| Compound | Space group | Case | experiment | Method | Remark | Result |
|---|---|---|---|---|---|---|
| BaZnAg3 | #107 | - | - | PBEsol | - | elastic stiffness constant C33 74.50 GPa; elastic stiffness constant C44 18.14 GPa; ν (Hill average) 0.398; longitudinal acoustic velocity (polycrystalline average) 3.116 km s⁻¹; polycrystalline shear wave velocity 1.281 km s⁻¹; Debye temperature (elastic) 151.8 K |
| ordered Cd0.25Zn0.75Te | #160 | - | - | GW (G₀W₀@r²SCAN) | - | calculated direct band gap 2.031 eV |
| CrCu3Te3Se | R3m | - | - | HSE06 | - | calculated band gap Eg 0.00 eV |
| Ag3SbSe3 | #161 | - | - | HISS+SOC | - | calculated band gap Eg 1.77 eV |
| AlPbO3 | #162 | uniaxially strained by -1% along [11-20] | - | PET-OMat-S (machine-learned potential) | - | volume per atom 15.6 Å³/atom |
| InGa3AsSb3 | #8 | 6 GPa | - | PBEsol | - | density of states within about 0.2 eV of the Fermi energy 0.355 states/eV per atom |
| ceria (cerium dioxide) | - | - | thermal conductivity = 12 W/(m K) (300 K, technical insulator ceramic, not fully dense) | PET-OMat-S+D3(BJ) (machine-learned potential) | - | softest optical mode frequency at q = 0 (negative if unstable) 275.3 cm-1; average lattice thermal conductivity at 300 K 14.38 W m-1 K-1; average lattice thermal conductivity of the isotopically pure crystal at 300 K 14.40 W m-1 K-1 |
| Ag5ScF8 | #12 | - | - | PET-MAD-S 1.6 (machine-learned potential) | - | volume per atom 15.4 Å³/atom |
| Ca2Sn2SiP | P4mm | on the lattice of Ca2Sn2AsP | - | r²SCAN | - | density of states within about 0.2 eV of the Fermi energy 0.349 states/eV per atom; Drude ħω_p (rms average over x, y and z) 3.541 eV; basal-plane Drude plasma energy ħω_p 4.019 eV; c-axis Drude plasma frequency 2.303 eV; orientationally averaged ρλ figure of merit 25.38 10⁻¹⁶ Ω m²; bulk resistivity × MFP, basal plane 19.91 10⁻¹⁶ Ω m² |
| Mg4ZrAg | #123 | - | - | r²SCAN | - | enthalpy of formation -0.07 eV per atom |
| Ba2Pt2SnSbGe4 | #38 | - | - | PET-OMAD-S (machine-learned potential) | - | enthalpy of formation -0.68 eV per atom |
| CsAlSeS | #40 | - | - | r²SCAN+D4 | - | electron effective mass 0.37 mₑ |
| BiInS2 | #160 | - | - | LMBJ | - | calculated band gap Eg 0.55 eV |
| ZrTiGeS6 | P3m1 | - | - | HSE06+D3(BJ) | - | softest optical mode frequency at q = 0 (negative if unstable) 34.04 cm-1 |
| In2Al5As4P3 | #160 | -1% biaxial strain parallel to (0001) | - | PBEsol | - | energy relative to the unstrained structure 2.267 meV atom⁻¹; average in-plane stress (σxx + σyy)/2 (tensile > 0) -1.587 GPa |
| Y6Ge3Se2S | #12 | +1.5% biaxial strain parallel to (001) | - | vdW-DF-cx | - | density of states within about 0.4 eV of the Fermi energy 0.266 states/eV per atom |
| LiBeP | P4/nmm | +1.5% uniaxial strain along [001] | - | mBJ | - | hole eff. mass (directional harmonic avg.) 0.409 mₑ |
| Mg3HgO4 | P-6m2 | - | - | BEEF-vdW | - | elastic stiffness constant C44 44.93 GPa; ν (Hill average) 0.402 |
| 2H-WS2 | P63/mmc | +2% biaxial strain in the (0001) plane | unstrained WS2 (P63/mmc): volume = 17.68 Å³/atom (diffraction) | vdW-DF3-opt1 | - | volume per atom 18.4 Å³/atom |
| AgZn2AlS4 | #121 | - | - | PBEsol | - | elastic stiffness constant C13 66.00 GPa; elastic stiffness constant C33 99.55 GPa; elastic stiffness constant C44 38.24 GPa; ν (Hill average) 0.338; longitudinal acoustic velocity (polycrystalline average) 5.288 km s⁻¹; polycrystalline shear wave velocity 2.616 km s⁻¹ |
| TiNiCuSi2 | I-4m2 | - | - | HSE06 | - | volume per atom 13.0 Å³/atom |
| SnZnO2 | #186 | - | - | SCAN+rVV10 | - | electron effective mass 0.44 mₑ |
| TiMo2Sn | #40 | - | - | SevenNet-0 (machine-learned potential) | - | softest optical mode frequency at q = 0 (negative if unstable) 83.21 cm-1 |
| RbPtO6Br | #149 | - | - | PBEsol | doubtful: two programs disagree under PBEsol | hole eff. mass (directional harmonic avg.) 3.135 mₑ |